| Crystal | Space group | Case | lab value | Method | Result |
|---|---|---|---|---|---|
| AgPb4O4Cl | - | sheet | - | DFT (PBE) | unit-cell parameter a 8.321 Å; mean nearest-neighbour (NN) spacing 2.308 Å; thickness d from the bottommost to the topmost atom 5.907 Å; shortest center-to-vertex distance in the Cl coordination polyhedron 2.479 Å; longest Cl bond length in the first coordination shell 2.479 Å |
| wurtzite InP | P6₃mc, #186 | - | InP (P63mc): a = 4.142, c = 6.801 Å (nanostructure, X-ray diffraction); InP (zincblende, F-43m): density 4.78 g/cm³ | DFT (PBE) | unit-cell parameter a 4.206 Å; c lattice constant 6.901 Å; theoretical density 4.580 g/cc; mean nearest-neighbour (NN) spacing 2.577 Å |
| Be₃ZnO₃Se | Pm, #6 | under uniaxial strain of +1.5% in the [100] direction | - | DFT (PBEsol) | unit-cell parameter a 5.233 Å; length of lattice vector b 3.128 Å; c lattice constant 5.362 Å; theoretical density 4.168 g/cc; mean nearest-neighbour (NN) spacing 1.734 Å; shortest center-to-vertex distance in the Se coordination polyhedron 2.164 Å |
| Cd₂ZnSTe₂ | Imm2, #44 | - | - | DFT-LDA | unit-cell parameter a 4.234 Å; length of lattice vector b 4.294 Å; c lattice constant 18.07 Å; theoretical density 5.839 g/cc; mean nearest-neighbour (NN) spacing 2.559 Å; shortest center-to-vertex distance in the Cd coordination polyhedron 2.528 Å |
| V₂RuCoSi₂ | Pmn2₁, #31 | - | - | DFT (PBE) | unit-cell parameter a 3.681 Å; length of lattice vector b 6.029 Å; c lattice constant 6.999 Å; theoretical density 6.802 g/cc; mean nearest-neighbour (NN) spacing 2.381 Å; shortest center-to-vertex distance in the V coordination polyhedron 2.534 Å |
| Zn2SeTe | R3m | +1.5% biaxial strain in the (0001) plane | - | DFT (PBEsol) | unit-cell parameter a 4.207 Å; c lattice constant 20.10 Å; theoretical density 5.455 g/cc; mean nearest-neighbour (NN) spacing 2.503 Å; shortest center-to-vertex distance in the Te coordination polyhedron 2.600 Å; longest Te bond length in the first coordination shell 2.628 Å |
| IrCuAl₂ | P4/mmm, #123 | under an applied pressure of 4 GPa | - | DFT (PBEsol) | unit-cell parameter a 2.947 Å; c lattice constant 5.926 Å; theoretical density 9.992 g/cc; mean nearest-neighbour (NN) spacing 2.547 Å; shortest center-to-vertex distance in the Ir coordination polyhedron 2.577 Å; longest Ir bond length in the first coordination shell 2.577 Å |
| AlFeP₂S₆ | - | 2D slab | - | DFT (PBEsol) | unit-cell parameter a 5.848 Å; mean nearest-neighbour (NN) spacing 2.136 Å; thickness d from the bottommost to the topmost atom 3.015 Å |
| luberoite (Pt₅Se₄) | - | (001) biaxial strain, ε = -3% | Pt5Se4 (P21/c): a = 6.584, b = 4.602, c = 11.1 Å (single crystal, X-ray diffraction, on the paper's own axes); unstrained Pt5Se4 (luberoite, P21/c): density 13.02 g/cm³ (calculated from X-ray cell) | r2SCAN meta-GGA | unit-cell parameter a 6.416 Å; length of lattice vector b 4.518 Å; c lattice constant 11.52 Å; theoretical density 13.07 g/cc; mean nearest-neighbour (NN) spacing 2.417 Å; shortest center-to-vertex distance in the Pt coordination polyhedron 2.406 Å |
| CaOsO3 | I4/mcm | - | - | DFT (PBE) | unit-cell parameter a 5.612 Å; c lattice constant 7.650 Å; theoretical density 7.673 g/cc; mean nearest-neighbour (NN) spacing 2.066 Å |
| L12 Fe3Pd | Pm-3m | no spin | Fe3Pd (Pm-3m): a = 3.818 Å (diffraction) | DFT (PBEsol) | unit-cell parameter a 3.536 Å; theoretical density 10.29 g/cc; mean nearest-neighbour (NN) spacing 2.500 Å |
| In2GaAlP4 | R3m | -2.4% uniaxial strain along [11-20] | - | DFT (PBE) | unit-cell parameter a 4.050 Å; c lattice constant 39.96 Å; theoretical density 4.017 g/cc; mean nearest-neighbour (NN) spacing 2.421 Å; shortest center-to-vertex distance in the In coordination polyhedron 2.513 Å; longest In bond length in the first coordination shell 2.578 Å |
| Ge2SiC | P-6m2 | at 1.5 GPa | - | r2SCAN+D3(BJ) | unit-cell parameter a 3.646 Å; c lattice constant 7.021 Å; theoretical density 3.808 g/cc; mean nearest-neighbour (NN) spacing 2.105 Å; shortest center-to-vertex distance in the Ge coordination polyhedron 2.105 Å; longest Ge bond length in the first coordination shell 2.105 Å |
| VGe₃ | Pm-3n, #223 | under uniaxial strain of +2.4% in the [111] direction | - | DFT (PBEsol) | unit-cell parameter a 5.010 Å; theoretical density 7.107 g/cc; mean nearest-neighbour (NN) spacing 2.570 Å; shortest center-to-vertex distance in the Ge coordination polyhedron 2.505 Å; longest Ge bond length in the first coordination shell 3.124 Å; average strain perpendicular to the loading direction -1.309 % |
| W₆RhPt | P4/mmm, #123 | - | - | r2SCAN meta-GGA | unit-cell parameter a 3.960 Å; c lattice constant 7.929 Å; theoretical density 18.71 g/cc; mean nearest-neighbour (NN) spacing 2.795 Å; shortest center-to-vertex distance in the W coordination polyhedron 2.793 Å; longest W bond length in the first coordination shell 2.811 Å |
| NaBaZrBiO₆ | P4/nmm, #129 | under uniaxial strain of -0.5% in the [110] direction | - | r2SCAN meta-GGA | unit-cell parameter a 5.875 Å; c lattice constant 8.373 Å; theoretical density 6.395 g/cc; mean nearest-neighbour (NN) spacing 2.236 Å; shortest center-to-vertex distance in the O coordination polyhedron 2.011 Å; longest O bond length in the first coordination shell 2.174 Å |